Calculated properties

## Y$_2$SeS (space group R3m, #160)
PET-OMat-S (machine-learned potential) results
highest zone-centre vibration of the computed cell: 305.5 cm⁻¹

## Fr4BiAsSb4 (space group Fmm2)
r2SCAN+SOC results
remark: doubtful: it includes the strain energy of another functional's geometry
formation energy: -0.5 eV per atom

## RhSrGe$_3$ (space group I4mm, #107), at 10 GPa
r²SCAN results
calculated band gap: 0.0 eV

## In$_2$Si$_2$O$_7$ (space group C2/m, #12), -2.4% uniaxial strain along [010]
r²SCAN results
remark: without LO-TO splitting
highest zone-center phonon: 1146 cm⁻¹
measured: unstrained In2Si2O7 (C2/m): highest zone-centre phonon = 1175 cm⁻¹ (infrared spectroscopy)

## Ta$_3$Ti$_3$C$_2$N$_4$ (space group P3m1, #156)
MACE-MPA-0 (machine-learned potential) results
volume: 10 Å³ per atom

## Hg$_2$Cd$_2$MgSe$_5$ (space group I$\bar{4}$m2, #119), -3.6% uniaxial strain along [110]
GGA-PBEsol results
remark: without LO-TO splitting
highest zone-center phonon: 295 cm⁻¹

## Cd$_2$Cu$_4$SiGeS$_8$ (space group Pm, #6)
HSE results
density: 4.379 g/cm³
mean distance to the nearest neighbour: 2.264 Å
lattice constant a: 6.296 Å
lattice constant b: 7.689 Å
lattice constant c: 6.550 Å
β of the conventional cell: 90.09 °

## SrPtCuZn (space group R3m), +2.4% uniaxial strain along [1-100]
r²SCAN results
lattice constant a: 4.407 Å
lattice constant c: 15.72 Å
density: 7.895 g/cm³
mean distance to the nearest neighbour: 2.633 Å
shortest distance from Sr to its first shell of neighbours: 2.945 Å
longest distance from Sr to its first shell of neighbours: 3.758 Å

## MgPb$_4$S$_3$Se$_2$ (space group I4mm, #107)
HSE results
calculated band gap: 1.2 eV

## NiTa$_3$ (space group P4/mmm, #123)
OFR2 results
volume: 16 Å³ per atom

## half-Heusler IrNbGe
v2-sregTM results
calculated band gap: 0.7 eV

## Sn$_2$Cd$_2$Sr (space group I4/mmm, #139)
DFT-LDA results
remark: without LO-TO splitting
highest zone-center phonon: 179 cm⁻¹

## Sn$_2$CdPb$_2$S$_5$ (space group R$\bar{3}$m, #166), -0.75% biaxial strain in the (0001) plane
r²SCAN results
remark: without LO-TO splitting
highest zone-center phonon: 245 cm⁻¹

## half-Heusler PbAuSc
DFT-LDA results
volume: 22 Å³ per atom

## HfGaAl (space group P4/nmm)
GGA-PBEsol results
calculated band gap: 0.0 eV

## PdLaSb (space group F$\bar{4}$3m, #216)
rSCAN results
electron effective mass: 0.49 electron masses

## Al$_2$AgAu$_2$Sr (space group P$\bar{3}$m1, #164)
OFR2 results
volume: 21 Å³ per atom

## PbAgLiF$_6$ (space group P312, #149)
HSE results
electron effective mass: 0.76 electron masses

## Ru$_2$MoSi (space group P4/mmm, #123)
GGA-PBEsol results
bulk modulus: 298 GPa

## MgYCuZn (space group F-43m), on the lattice of MgScCuZn
GGA-PBEsol results
density of states within about 0.2 eV of the Fermi level: 0.462 states/eV per atom
mean Fermi velocity: 5.282 10⁵ m/s

## GaCd$_2$AgS$_4$ (space group I$\bar{4}$2m, #121)
GGA-PBEsol results
elastic constant C13: 58.50 GPa
elastic constant C33: 79.05 GPa
elastic constant C44: 26.73 GPa
Poisson's ratio (Hill average): 0.367
longitudinal speed of sound in a polycrystal: 4.372 km/s
transverse speed of sound in a polycrystal: 2.006 km/s

## SnThLi$_2$Se$_4$ (space group P2/m, #10), -2% biaxial strain in the (001) plane
r²SCAN results
lowest optical phonon at the zone centre (negative if imaginary): 33.79 cm⁻¹

## SrAsH (space group P2$_1$/m, #11), +0.8% biaxial strain in the (010) plane
rVV10+SOC results
energy relative to the unstrained cell: 0.590 meV/atom
mean in-plane stress, positive in tension: 0.514 GPa

## ZnAgNiY (space group R3m, #160)
GGA-PBEsol results
formation energy: -0.3 eV per atom